Hf3Mo3Sn2 (R32) / SevenNet-l3i5 (machine-learned potential) / bulk modulus K: 146 GPa
GeO<sub>4</sub>Sn (Cmmm, #65), uniaxial strain ε = +1.5% along [010] / GW (G₀W₀@PBE) / computed E<sub>g</sub>: 1.9 eV
CuAu-ordered AlAs<sub>2</sub>In, uniaxial strain ε = +0.8% along [110] / PET-OMAD-S (machine-learned potential) (remark: without LO-TO splitting) / highest optical phonon frequency at Γ: 338 cm⁻¹
y-YPS, uniaxial strain ε = -2% along [100] / DFT-PBEsol / lattice parameter along the a axis: 4.932 angstrom / cell length b: 8.107 angstrom / cell parameter along the c axis: 7.344 angstrom / ρ: 4.132 g cm⁻³ / average distance from each atom to its closest neighbor: 1.729 angstrom / minimum first-shell coordination distance d<sub>min</sub> of O: 1.610 angstrom; vs measured: Y2Si2O7 (P21/m): a = 5.036, b = 8.065, c = 7.327 Å (single crystal, single-crystal X-ray diffraction, on the paper's own axes); unstrained Y2Si2O7 (β, C2/m): density = 4.02 g/cm³ (theoretical (X-ray) density)